compound & space group & case & lab value & theory & result \\
\hline
KMnO₂ & I4̄2d & - & - & r2SCAN+U & largest site-resolved magnetic moment 3.12 Bohr magnetons; spontaneous magnetization 0.00 T; energy of the lowest non-ferromagnetic order relative to the ferromagnetic state -44 meV per magnetic atom \\
HgCdF$_{4}$ & I4$_{1}$/amd & - & - & DFT-HSE06 & magnetic moment 0.00 μB/atom \\
PdS2 & C2/m & - & PdS2 (Pbca): formation enthalpy = -78 kJ/mol, or -0.27 eV per atom (give or take 0.044, at 298 K) & r2SCAN+rVV10 & enthalpy of formation -0.29 eV/atom \\
CaU2WO10 & P1 & - & - & DFT-r2SCAN & magnetic moment 0.00 μB/atom \\
potassium thioarsenite (K$_{3}$AsS$_{3}$) & P2$_{1}$3 & - & - & r2SCAN+rVV10 & calculated E$_{g}$^dir 2.94 eV \\
NaBeP & P6$_{3}$/mmc & - & - & diffusion Monte Carlo on cohesion (with LDA's fixed nodes) & E$_{coh}$ (DMC) 3.18 eV/atom \\
RaBaPbTeO$_{6}$ & R3 & - & - & DFT-HSE06 & calculated E$_{g}$^dir 5.06 eV; density ρ 7.62 g/cm³; E$_{compound}$ − E$_{competing}$ phases 35 meV per atom \\
NaCuNiF$_{6}$ & R$\bar{3}$ & - & - & r2SCAN+rVV10 & density ρ 4.11 g/cm³; E$_{compound}$ − E$_{competing}$ phases 6 meV per atom; E$_{coh}$ 3.94 eV/atom \\
LiBiSe$_{2}$ & P$\bar{3}$m1 & compare: structure & - & PBEsol against the same structure & PBEsol energy above the lower-energy polymorph reported for this attempt 23 meV per atom \\
molybdenum trichloride (MoCl$_{3}$) & P6$_{3}$/mcm & - & MoCl3 (α, C2/m): density = 3.74 g/cm³ & r2SCAN+rVV10 & density ρ 3.43 g/cm³; E$_{coh}$ 3.74 eV/atom \\
CaCo$_{2}$ & Fd$\bar{3}$m & - & - & DFT-PBE & density ρ 5.57 g/cm³; E$_{compound}$ − E$_{competing}$ phases 108 meV per atom; E$_{coh}$ 3.88 eV/atom; electronic density of states at the Fermi level N(E$_{F}$) 1.39 per eV per atom \\
UPdGa & P$\bar{6}$2m & - & - & DFT-PBE & magnetic moment 0.76 μB/atom \\
ZrMn$_{6}$Ge$_{6}$ & Immm & - & - & DFT-r2SCAN & enthalpy of formation -0.27 eV/atom \\
N$_{3}$S$_{4}$Cl & Cmcm & - & - & r2SCAN+D4 & magnetic moment 0.00 μB/atom \\
NaPb & R$\bar{3}$m & - & - & DFT-r2SCAN & magnetic moment 0.00 μB/atom \\
Y$_{6}$Pt$_{13}$Al$_{4}$ & Im$\bar{3}$m & - & volume = 18.30 Å³/atom (293 K, diffraction) & DFT-r2SCAN & mean atomic volume 18.6 Å³ per atom \\
Cs$_{3}$Rb$_{2}$Au$_{5}$ & C2/m & - & - & DFT-PBE & mean atomic volume 60.2 Å³ per atom \\
NaGeTaO$_{5}$ & C2/c & - & - & DFT-r2SCAN & bulk modulus B 91 GPa \\
TmBi$_{2}$O$_{4}$I & P4/mmm & - & - & r2SCAN+rVV10 & enthalpy of formation -2.17 eV/atom \\
Na$_{4}$CrSe$_{2}$Br$_{3}$ & R$\bar{3}$m & - & - & DFT-r2SCAN & mean atomic volume 23.4 Å³ per atom \\
GaCrSe$_{2}$ & Fd$\bar{3}$m & - & - & DFT-PBE & density ρ 5.61 g/cm³; E$_{compound}$ − E$_{competing}$ phases 139 meV per atom; E$_{coh}$ 3.37 eV/atom; electronic density of states at the Fermi level N(E$_{F}$) 0.36 per eV per atom \\
KF$_{2}$ & P4/mmm & - & - & DFT-PBE & density ρ 2.14 g/cm³; E$_{coh}$ 2.92 eV/atom \\
CsAu$_{2}$P & I4$_{1}$/amd & - & - & DFT-HSE06 & calculated E$_{g}$^dir 1.79 eV \\
RuOF$_{3}$ & Cc & - & - & DFT-r2SCAN & maximum altermagnetic splitting ΔE$_{max}$ 0.37 eV; average altermagnetic (AM) splitting of opposite-spin bands 0.061 eV; energy by which the lowest altermagnetic ordering is favored over its best non-AM competitor 3.0 meV per magnetic atom \\
YCo2Ni3Si3 & Cmcm & - & - & DFT-r2SCAN & enthalpy of formation -0.59 eV/atom \\
LaOs$_{3}$BeB & P6$_{3}$/mmc & - & - & DFT-r2SCAN & mean atomic volume 14.3 Å³ per atom \\
B2 LuIr & - & - & - & DFT-r2SCAN & bulk modulus B 160 GPa \\
U$_{2}$Sb & Pnma & - & - & DFT-r2SCAN & enthalpy of formation -0.36 eV/atom \\
BaAuO$_{2}$Br & Ama2 & compare: mixture & - & DFT (LDA) & LDA-calculated energy gap 1.21 eV \\
MgZn$_{3}$Te$_{4}$ & P$\bar{4}$m2 & - & - & DFT-r2SCAN & magnetic moment 0.00 μB/atom \\
KFeO2 & Fd-3m & - & KFeO2 (Pbca): ordered moment = 3.91 μB (for Fe) & r2SCAN+U & largest site-resolved magnetic moment 3.62 Bohr magnetons; spontaneous magnetization 0.00 T; energy of the lowest non-ferromagnetic order relative to the ferromagnetic state -425 meV per magnetic atom \\
LiTlCl2 & I4/mcm & - & - & r2SCANh & calculated E$_{g}$ 2.76 eV \\